Computed values

Crystal & Space group & Case & experiment & Method & Result \\
\hline
HfTiN2 & P-6m2 & on the lattice of HfZrN2 & - & r²SCAN & density of states N(E) averaged over approximately EF ± 0.2 eV 0.315 states/eV per atom \\
AlGaN₂ & R3̄m, rhombohedral & biaxially strained by -1% in the (112̄0) plane & - & PBE & computed energy band gap 2.37 eV \\
KH & Fm-3m & - & volume 23.15 Å³/atom (diffraction) & PBEsol & atomic volume 22.0 Å³ per atom \\
AlN & - & biaxially strained by +1% in the (0001) plane & unstrained AlN (P63mc): bulk modulus 205 GPa & PBEsol & incompressibility 190 GPa \\